Task: estimate the r²SCAN result for Sn_Si (site 2 of 2) in trigonal Ge9Si2C (space group P3m1) (1-in-6 replacement).
Answer: unit cell dimension a 3.879 Å, c 19.24 Å, average bond length at the dopant site (4 nearest neighbors) 2.570 Å and per-atom volume change ΔV/V0 1.847 %

Task: estimate the r²SCAN result for Sc_Y (10-fold site) in rhombohedral Y3Pd2 intermetallic (space group R-3) (1-in-18 replacement).
Answer: unit cell dimension a 8.719 Å, c 16.59 Å, average bond length at the dopant site (10 nearest neighbors) 3.130 Å and per-atom volume change ΔV/V0 -1.052 %

Task: estimate the HSE06+D3 result for Zr_Hf in monoclinic HfI4 (hafnium tetraiodide) (space group P2/c) (8.33% Zr doping).
Answer: unit cell dimension a 7.405 Å, lattice parameter b 8.677 Å, c 7.100 Å, average bond length at the dopant site (6 nearest neighbors) 2.870 Å and per-atom volume change ΔV/V0 0.073 %

Q: What does r²SCAN give for monoclinic lanthanum platinum germanide (La3Pt2Ge4) (space group C2/m)?
A: The unit cell dimension a is 11.45 Å, the lattice parameter b is 4.347 Å, the c is 8.561 Å, the density is 8.710 g/cm3, the average nearest-neighbor distance is 2.719 Å and the β (conventional cell) is 100.8 deg.

Q: What does r²SCAN give for Ag_Ti in orthorhombic TiAl2 intermetallic (space group Cmmm) (8.33% Ag doping)?
A: The unit cell dimension a is 3.930 Å, the lattice parameter b is 12.06 Å, the c is 3.998 Å, the average bond length at the dopant site (12 nearest neighbors) is 2.834 Å and the per-atom volume change ΔV/V0 is 0.434 %.

Q: What does r²SCAN give for a substitutional vanadium impurity at the Zn site in ilmenite-type zinc metastannate (12.5% V doping)?
A: The unit cell dimension a is 5.305 Å, the c is 14.09 Å, the average bond length at the dopant site (6 nearest neighbors) is 2.131 Å and the per-atom volume change ΔV/V0 is 0.438 %.

Task: estimate the r²SCAN result for Se substituting for As in AlAs (space group P42/mnm) (1 in 16).
Answer: unit cell dimension a 6.915 Å, c 4.022 Å, average bond length at the dopant site (4 nearest neighbors) 2.552 Å and per-atom volume change ΔV/V0 0.391 %

Q: What does r²SCAN give for tetragonal hafnium titanium niobium germanide (HfTiNb2Ge2) (space group I4mm)?
A: The unit cell dimension a is 3.811 Å, the c is 14.54 Å, the density is 8.765 g/cm3, the average nearest-neighbor distance is 2.690 Å and the shortest interatomic distance d_min is 2.674 Å.

Q: What does r²SCAN give for Sn_Ge (6-fold site) in tetragonal lanthanum osmium germanide (LaOsGe3) (space group I4mm) (3.7% Sn doping)?
A: The unit cell dimension a is 4.464 Å, the c is 10.22 Å, the average bond length at the dopant site (2 nearest neighbors) is 2.596 Å and the per-atom volume change ΔV/V0 is 1.017 %.

Q: What does r²SCAN give for Ag_Pd in hexagonal radium palladium oxide (RaPdO3) (space group P63mc) (1-in-6 replacement)?
A: The unit cell dimension a is 5.865 Å, the c is 5.341 Å, the average bond length at the dopant site (6 nearest neighbors) is 2.106 Å and the per-atom volume change ΔV/V0 is 0.329 %.

Q: What does r²SCAN give for Te_S (site 2 of 2) in rhombohedral La8As3PS4 (space group R-3m) (1-in-8 replacement)?
A: The unit cell dimension a is 8.601 Å, the c is 20.97 Å, the average bond length at the dopant site (6 nearest neighbors) is 3.164 Å and the per-atom volume change ΔV/V0 is 2.003 %.

Q: What does r²SCAN give for Te_Br (23-fold site) in hexagonal Sr7H12Br2 (space group P-6) (1-in-4 replacement)?
A: The unit cell dimension a is 10.04 Å, the c is 4.061 Å, the average bond length at the dopant site (23 nearest neighbors) is 3.521 Å and the per-atom volume change ΔV/V0 is 1.320 %.

Task: estimate the r²SCAN result for monoclinic strontium platinum phosphide (SrPt4P6) (space group C2/c).
Answer: unit cell dimension a 8.298 Å, lattice parameter b 8.017 Å and c 11.50 Å
In experiments on it, a = 8.252 Å (X-ray diffraction, on the paper's own axes).

Q: What does r²SCAN give for trigonal strontium platinum boride (SrPt2B) (space group P3212)?
A: The unit cell dimension a is 5.662 Å and the c is 7.537 Å.

Q: What does r²SCAN give for trigonal Pb2SnSTe2 (space group P-3m1)?
A: The unit cell dimension a is 4.452 Å and the c is 10.89 Å.

Q: What does r²SCAN give for Ba2WO5 (space group Pnma)?
A: The unit cell dimension a is 7.422 Å, the lattice parameter b is 5.735 Å and the c is 11.54 Å.
Experimentally, Ba2WO5 (Pnma) has a = 7.383, b = 5.714, c = 11.47 Å (single crystal, single-crystal X-ray diffraction, on the paper's own axes).